DFT results

CaCdBiF [P4/nmm] by SCAN (remark: doubtful: it includes the strain energy of another functional's geometry) => energy of formation -1.77 eV per atom
AlGa₂N₃ [Cc], -1% uniaxial strain along [100] by PBE0@PBE => theoretical smallest direct gap 4.478 eV [experimental value: AlGa2N3 (alloy, P63mc): band gap 4.09 eV (film, photoluminescence peak)]
La₄Fe₃Si₅ [Amm2] by GGA-PBE => energy of formation -0.47 eV per atom
Mg₂CdPAs [P3m1], +1.2% biaxial strain in the (0001) plane by GGA-PBE => lattice constant a 4.296 Å, lattice constant c 6.747 Å, density 4.110 g/cm³, mean distance to the nearest neighbour 2.701 Å, shortest distance from Cd to its first shell of neighbours 2.685 Å, longest distance from Cd to its first shell of neighbours 2.699 Å
Fe₂Co₂Pt [I4mm], on the lattice of Fe2Co2Ni by rSCAN => density of states within about 0.2 eV of the Fermi level 0.713 states/eV per atom, spin polarisation near the Fermi level -54.44 %, largest spin moment on one atom 2.572 μB
IrRu₂Co [P6̄m2] by GGA-PBEsol => energy of formation 0.07 eV per atom
ordered In₀.₂₅Ga₀.₇₅Se [P3m1] by PET-MAD-S 1.6+D3(BJ) (machine-learned potential) => bulk modulus 32 GPa
EuZnAlP₂ [P2/m] by GGA-PBE => volume 19.8 Å³ per atom
Zr₂CSn MAX phase [P6₃/mmc], +1.5% biaxial strain in the (0001) plane by RPBE => density of states within about 0.2 eV of the Fermi level 0.382 states/eV per atom
CaMgGe [F4̄3m] by SevenNet-0 (machine-learned potential) => shear modulus (Hill average) 21.82 GPa, Young's modulus (Hill average) 55.59 GPa, elastic constant C11 81.97 GPa, elastic constant C12 20.38 GPa, elastic constant C44 17.28 GPa, Poisson's ratio (Hill average) 0.274
GeWS3Se [P3m1], at 3 GPa by rev-vdW-DF2 => density of states within about 0.2 eV of the Fermi level 0.326 states/eV per atom
BiSbTe₃, two-dimensional crystal, +6% biaxial strain in its plane by PET-OMAD-S (machine-learned potential) (remark: without LO-TO splitting) => top optical phonon 145 cm⁻¹
CoAuCu₂Sn₄ [P2/m] by GGA-PBEsol => lattice constant a 5.176 Å, lattice constant b 4.089 Å, lattice constant c 7.093 Å, density 9.490 g/cm³, mean distance to the nearest neighbour 2.609 Å, β of the conventional cell 90.47 °
SrZrAu₂Ga₂ [Imm2], at 0.5 GPa by GGA-PBE => volume 21.7 Å³ per atom
PtRhCu₂ [C2/m] by SevenNet-0 (machine-learned potential) => lowest optical phonon at the zone centre (negative if imaginary) 101.8 cm⁻¹
orthorhombic ZnSiN₂ [Pna2₁], +0.8% biaxial strain in the (010) plane by HSE06@PBE => theoretical smallest direct gap 5.114 eV
RuSe₂ [Pa3̄] by PBE+D3(BJ) => bulk modulus 153 GPa
W₃Hf₅Si₆Ge₂ [Pmm2], on the lattice of W3Ti5Si6Ge2 by GGA-PBEsol => mean distance to the nearest neighbour 2.574 Å, mean distance from the Hf site to its 12 nearest neighbours 2.789 Å
cubic BaTiO3 [Pm-3m], started as Pmmm by MACE-MPA-0+D3(BJ) (machine-learned potential) => energy of formation -3.31 eV per atom [experimental value: BaTiO3 (P4mm): formation enthalpy -1659.8 kJ/mol (298 K)]
In3GaP4 [I-43m] by PW91 => density of states within about 0.2 eV of the Fermi level 0.349 states/eV per atom
NbS₂ [R3m], at 8 GPa by LDA => density of states within about 0.2 eV of the Fermi level 0.789 states/eV per atom, mean Fermi velocity 2.846 10⁵ m/s
ordered In₀.₅Al₀.₅N [Cm] by PET-OMat-S (machine-learned potential) => volume 13.1 Å³ per atom
GaAlO₃ [R32], -2.4% biaxial strain in the (11-20) plane by MACE-MPA-0 (machine-learned potential) => volume 9.1 Å³ per atom
CuPt2FeO4 [C2/m], +3% biaxial strain in the (010) plane by GGA-PBE => density of states within about 0.2 eV of the Fermi level 0.596 states/eV per atom, spin polarisation near the Fermi level -17.13 %, largest spin moment on one atom 1.513 μB, mean in-plane stress, positive in tension 10.95 GPa